rhombohedral InScO3 [R3c] was studied in WC (remark: doubtful: it includes the strain energy of another functional's geometry), where its formation enthalpy equals -2.6 eV per atom. Within DFT (PBE), orthorhombic MnCoPd2 [Pmmm] (-1.2% (100) biaxial strain) is found to have a longest Mn–neighbour distance in the first coordination sphere of 2.797 Å and a strain perpendicular to the (100) plane of 0.967 %. Within PET-MAD-S 1.6 (machine-learned potential), hexagonal Ta5N6 [P63/mcm] is found to have a cell volume per atom of 11 Å^3/atom. As measured, Ta5N6 (P63/mcm) has a volume of 10.92 Å³/atom (diffraction). Within SCAN, hexagonal NaRu3Si2 [P6/mmm] is found to have a N(E) within ~0.2 eV of EF of 0.720 states/eV per atom, a spin polarization ratio near the Fermi energy of -23.91 % and a highest spin moment of any atom of 0.741 μB. hexagonal tungsten monophosphide (WP) [P-6m2] was studied in r2SCAN meta-GGA, where its min. optical phonon freq. at Γ (imag. as negative) equals 394.6 cm^-1. orthorhombic CdSnMgO3 [Pmm2] was studied in HSE06@PBE, where its calculated Eg^dir equals 1.541 eV. Within r2SCAN meta-GGA, trigonal AlWCN [P3m1] is found to have a N(E) within ~0.2 eV of EF of 0.231 states/eV per atom and an average band velocity magnitude at EF of 4.118 10⁵ m/s. tetragonal MgGa2GeN4 [I-4] was studied in PET-OMat-S (machine-learned potential), where its cell volume per atom equals 12 Å^3/atom. Within DFT (PBE), spinel Co2AlO4 is found to have a total magnetic moment per atom of 1.0 μ_B/atom. Within r2SCAN+D3(BJ)-ATM, w-BN [P63mc] (+0.8% biaxial strain in the (10-10) plane) (remark: without LO-TO splitting) is found to have a highest Γ-point phonon frequency of 1138 cm^-1. In experiments on unstrained BN (hexagonal, AA' stacking, P63/mmc), the highest zone-centre phonon is 1366 cm⁻¹ (Raman spectroscopy). orthorhombic RbKAl2F8 [Cmmm] was studied in DFT (PBEsol), where its me* equals 0.51 m_e. Ruddlesden-Popper Sr2TiO4 [I4/mmm] (at 5 GPa) was studied in PET-OMAD-S (machine-learned potential), where its cell volume per atom equals 13 Å^3/atom. Experimentally, Sr2TiO4 (I4/mmm) at ambient pressure has a volume of 13.58 Å³/atom (diffraction). Within PET-MAD-S 1.6 (machine-learned potential), monoclinic ordered Zr0.5Ti0.5H [Pm] (+0.75% (001) biaxial strain) is found to have a strain-induced change in total energy of 0.805 meV/atom and a mean biaxial stress (tension positive) of 1.489 GPa. wurtzite CdS [P63mc] (-0.75% biaxial strain in the (0001) plane) was studied in DFT (PBE) (remark: doubtful), where its orientationally averaged electronic relative permittivity εr,∞ equals 6.182 and its polarization-averaged long-wavelength refractive index equals 2.486. Experiment gives unstrained CdS (P63mc) an electronic permittivity of 5.32. Experiment gives unstrained CdS (wurtzite, P63mc) a refractive index of 2.529. monoclinic MgSnSi2O7 [C2] was studied in DFT (PBEsol) (remark: doubtful: it includes the strain energy of another functional's geometry), where its formation enthalpy equals -2.6 eV per atom. Ni4AlAs3 [P-6m2] (-1.5% uniaxial strain along [0001], other dimensions held) was studied in DFT (PBEsol), where its calculated band gap equals 0.0 eV.